Cu3(OH)2F4 (P21/c): theory against experiment

Volume. Calculations give 10.02 Å³/atom with r2SCAN+U, 9.81 Å³/atom with r2SCAN+U+rVV10 and 10.11 Å³/atom with DFT-r2SCAN. Measurements give 10.08 Å³/atom (diffraction).